With r²SCAN, we obtain for orthorhombic KAgBr<sub>3</sub> (Pnma) a formation energy of -1.03 eV/atom.
With r2SCAN+rVV10, we obtain for tetragonal KO<sub>3</sub> (I4/mcm) a shear modulus of 12 GPa and a Young's modulus of 32 GPa.
Experimentally, Ti2O3 (R-3c) has a bulk modulus of 206 GPa (powder, synchrotron X-ray diffraction in a diamond anvil cell). With PBE, we obtain for tistarite (Ti<sub>2</sub>O<sub>3</sub>) a bulk modulus of 213 GPa.
Calculations on orthorhombic BaAuIn (Pnma) with PBE yield a density of 8.41 g/cm³, a cohesive energy of 3.05 eV/atom and a states at Fermi level of 0.32 per eV per atom.